Simulation summary

ThTlInF6 [P-6] by GGA-PBEsol => cell volume per atom 17.0 A^3/atom
NaLaTe2 [R3m] by PBE0 => calculated band-gap energy 2.69 eV
Ca6SnPbNF [F-43m] by LDA => cell volume per atom 22.0 A^3/atom
ordered Mg0.5Zn0.5O [R3m], at p = 4 GPa by r²SCAN => calculated lowest direct bandgap 2.287 eV [measured: Mg0.5Zn0.5O (alloy, P63mc): band gap 4.5 eV (film)]
V6Pd2CuAu [Amm2] by HSE06 => enthalpy of formation -0.16 eV/atom
CsRb2TaPo4 [I-42m] by r²SCAN => enthalpy of formation -0.74 eV/atom
Sc2GaN3 [I4/mmm], +2% biaxial strain in the (001) plane, other dimensions held by ωB97X => calculated lowest direct bandgap 6.428 eV
ordered Ga0.25Al0.75As0.25P0.5Sb0.25 [Cm] by PET-OMat-S (machine-learned potential) => enthalpy of formation -0.38 eV/atom
Y2S2Se [Immm], shear strain of +2.25% between the [010] and [100] directions by GGA-PBEsol => calculated band-gap energy 1.72 eV
AcScF6 [R-3m], at 8 GPa by HSE06+BSE => Eb (lowest direct exciton) 2.119 eV, energy of the first bright exciton 7.240 eV, index of refraction at 589 nm (excitons included) 1.675
L12-ordered Fe3Pt by PBEsol+SOC => magnetic moment 2.12 μB/atom [measured: saturation moment per atom 2.2 μB (Cu3Au (L1_2) type, ordered, extrapolated to 0 K, magnetization)]
InGaBP3 [Imm2] by GGA-PBEsol => polycrystalline transverse sound velocity 3.479 km s⁻¹, ΘD (elastic) 436.0 K
SrGa5 [P6/mmm] by WC => mean density of states in a window of roughly ±0.2 eV centred on EF 0.415 states/eV per atom
Mg2BeSe3 [Cc] by HSE06 => lowest zone-center optical phonon frequency (negative if imaginary) 68.10 cm^-1
MgScCuSn [F-43m] by HISS => bulk modulus 72 GPa
BBr3 [P63/m], at p = 1 GPa by HSE06+D3 => relative change in volume ΔV/V0 -15.03 %
MgAg2SnS4 [I-42m] by r²SCAN (remark: without LO-TO splitting) => ω_max(Γ) 341 cm^-1
CaZrPd2 [P4/mmm] by MS0 => enthalpy of formation -0.73 eV/atom
Tl2PdHgI6 [C2/m] by GGA-PBEsol (remark: doubtful) => average ε∞ 7.823, long-wavelength index of refraction (isotropic average) 2.797
ordered CuGaTe0.5Se1.5 [C2] by SCAN+rVV10 (remark: doubtful: it includes the strain energy of another functional's geometry) => enthalpy of formation -0.43 eV/atom
ZrTe [Fm-3m] by r²SCAN+SOC => mean density of states in a window of roughly ±0.2 eV centred on EF 1.013 states/eV per atom, mean Fermi speed 5.820 10⁵ m/s
YAlO3 [Pnma], at p = 6 GPa by GGA-PBEsol (remark: without LO-TO splitting) => ω_max(Γ) 748 cm^-1
Sr2SnO4 [Pbam] by GGA-PBEsol => enthalpy of formation -2.46 eV/atom
GeO2 [Pna21], -0.5% uniaxial strain parallel to [100] by r²SCAN => ε(0) 5.1 [measured: unstrained GeO2 (P42/mnm): static permittivity 14.5 (single crystal, in the basal plane, infrared reflectance)]